{"formula": "Ba2TiVS6", "sg": "P-3m1", "case": "-2% biaxial strain in the (0001) plane", "xc": "DFT-PBE", "cell parameter a [angstrom]": 6.651, "lattice constant c [angstrom]": 5.703, "density [g/cm³]": 4.300, "average nearest-neighbor distance [angstrom]": 2.571, "shortest Ba–neighbor distance in the first coordination shell [angstrom]": 3.326, "largest Ba–ligand distance in the first coordination shell [angstrom]": 3.487}
{"formula": "SC16 GaAs", "case": "at 1.5 GPa", "xc": "DFT-r2SCAN", "average volume per atom [Å3/atom]": 21, "experiment": "GaAs (F-43m) at ambient pressure: volume = 22.59 Å³/atom (diffraction)"}
{"formula": "HfSiO4", "sg": "P2", "xc": "SevenNet-l3i5+D3(BJ) (machine-learned potential)", "average volume per atom [Å3/atom]": 15, "experiment": "HfSiO4 (I41/amd): volume = 10.73 Å³/atom (diffraction)"}
{"formula": "TiNiSi4", "sg": "Amm2", "case": "at 2 GPa", "xc": "MACE-MPA-0 (machine-learned potential)", "average volume per atom [Å3/atom]": 13}